Simulation summary

Task: estimate the DFT (PBE) result for GeSi3C3Sn (P3m1, trigonal).
Answer: V/N 14.3 Å³ per atom

Task: estimate the PBE+D3(BJ) result for 1T-titanium(IV) selenide (P-3m1, trigonal).
Answer: V/N 20.5 Å³ per atom
Experimentally, TiSe2 (P-3m1) has a volume of 21.80 Å³/atom (diffraction).

Q: What does DFT (r2SCAN) give for Cs2SnBr3I3 (R3m, rhombohedral) (-1% (11-20) biaxial strain)?
A: The V/N is 41.5 Å³ per atom.

Task: estimate the rVV10 result for Pb3SiC2 (P3m1, trigonal).
Answer: V/N 21.5 Å³ per atom

Task: estimate the DFT (PBE) result for RuNiAl2 intermetallic (P4/mmm, tetragonal).
Answer: V/N 12.9 Å³ per atom

Q: What does DFT (PBEsol) give for ZrHf2C2Si (P3m1, trigonal) (-2.4% (0001) biaxial strain)?
A: The V/N is 14.0 Å³ per atom.

Q: What does MACE-MPA-0 (machine-learned potential) give for cadmium metagermanate (CdGeO3) (R-3c, rhombohedral)?
A: The V/N is 10.8 Å³ per atom.
Experimentally, CdGeO3 (C2/c) has a volume of 12.98 Å³/atom (diffraction).

Task: estimate the DFT (PBE) result for gadolinium scandium oxide (GdScO3) (P3m1, trigonal).
Answer: V/N 13.0 Å³ per atom
As measured, GdScO3 (Pnma) has a volume of 12.47 Å³/atom (diffraction).

Q: What does GFN1-xTB (tight binding) give for Ge (Ia-3) (at 2.5 GPa)?
A: The V/N is 21.8 Å³ per atom.
In experiments on Ge (Fd-3m) at ambient pressure, the volume is 22.64 Å³/atom (298 K, diffraction).

Q: What does rev-vdW-DF2 give for Ge2AsF (Pmn21, orthorhombic)?
A: The V/N is 20.6 Å³ per atom.

Task: estimate the DFT (PBEsol) result for ordered Sn0.25Si0.75 (R3m, rhombohedral) (+0.75% (0001) biaxial strain).
Answer: V/N 23.6 Å³ per atom

Task: estimate the DFT (PBEsol) result for Li3PAs2Cl2 (Fmm2) (at 3 GPa).
Answer: V/N 17.1 Å³ per atom

Task: estimate the PET-OMat-S (machine-learned potential) result for GdGa intermetallic (Cmcm, orthorhombic) (-0.5% (001) biaxial strain).
Answer: V/N 24.6 Å³ per atom

Task: estimate the DFT (r2SCAN) result for alpha-tungsten hemicarbide (P-3m1, trigonal) (-0.8% (0001) biaxial strain).
Answer: V/N 12.4 Å³ per atom

Q: What does DFT (PBEsol) give for ordered W0.5Mo0.5N (Pmm2, orthorhombic) (+1% [100] uniaxial strain)?
A: The V/N is 10.0 Å³ per atom.

Q: What does DFT (PBE) give for Co2PdNi intermetallic (P-6m2, hexagonal)?
A: The V/N is 12.2 Å³ per atom.

Task: estimate the PET-OMAD-S+D3(BJ) (machine-learned potential) result for the scandium indium nitride Sc6InN7 (R-3m, rhombohedral).
Answer: V/N 11.1 Å³ per atom

Q: What does DFT (PBE) give for Li2ClF (P4/mmm) (+3% uniaxial strain along [100])?
A: The V/N is 13.5 Å³ per atom.

Task: estimate the DFT (PBE) result for Ni3Sn4 (C2/m) (+1.6% biaxial strain in the (010) plane).
Answer: V/N 19.1 Å³ per atom
In experiments on unstrained Ni3Sn4 (C2/m), the volume is 17.86 Å³/atom (diffraction).

Q: What does PBE+D3(BJ) give for AlGaSe2Te (R3m)?
A: The V/N is 22.8 Å³ per atom.

Q: What does DFT (r2SCAN) give for lead hafnium oxide (PbHfO3) (P4mm, tetragonal)?
A: The V/N is 14.1 Å³ per atom.
When PbHfO3 (Pbam) is measured, the volume is 13.97 Å³/atom (diffraction).

Q: What does PET-OMAD-S (machine-learned potential) give for TiPtSi2 (Pm) (+3% uniaxial strain along [100])?
A: The V/N is 15.1 Å³ per atom.

Q: What does DFT (PBEsol) give for manganese nickel nitride (Mn3NiN) (Pm-3m, cubic) (-1.5% [001] uniaxial strain)?
A: The V/N is 10.3 Å³ per atom.
As measured, unstrained Mn3NiN (Pm-3m) has a volume of 11.74 Å³/atom (diffraction).

Task: estimate the DFT (r2SCAN) result for HfSiO4 (P2) (-2.25% uniaxial strain along [010]).
Answer: V/N 18.4 Å³ per atom
In the lab, unstrained HfSiO4 (I41/amd) shows a volume of 10.73 Å³/atom (diffraction).

Q: What does DFT (PBEsol) give for the barium hafnium niobium oxide Ba3HfNb2O9 (P4/mmm, tetragonal)?
A: The V/N is 13.7 Å³ per atom.

Task: estimate the DFT (PBE) result for the sodium niobium tungsten oxide NaNbWO6 (R3, rhombohedral).
Answer: V/N 13.2 Å³ per atom

Task: estimate the PBEsol+D3 result for Janus SnSSe (P3m1) (+3.6% uniaxial strain along [11-20]).
Answer: V/N 23.7 Å³ per atom

Task: estimate the SevenNet-l3i5 (machine-learned potential) result for the hafnium titanium nitride Hf5TiN6 (P-3m1, trigonal).
Answer: V/N 11.4 Å³ per atom

Q: What does DFT (r2SCAN) give for PbHgSTe (Pmm2, orthorhombic)?
A: The V/N is 30.4 Å³ per atom.

Q: What does DFT (PBEsol) give for the lutetium scandium aluminum oxide LuScAl2O6 (P4/mmm, tetragonal) (at 6 GPa)?
A: The V/N is 9.4 Å³ per atom.

Q: What does PET-MAD-S 1.6+D3(BJ) (machine-learned potential) give for the titanium tin selenide TiSnSe4 (P3m1, trigonal)?
A: The V/N is 24.3 Å³ per atom.

Task: estimate the DFT (r2SCAN) result for L12 Pt3Mn (Pm-3m, cubic).
Answer: V/N 14.9 Å³ per atom
Experiment gives Pt3Mn (Pm-3m) a volume of 14.80 Å³/atom (diffraction).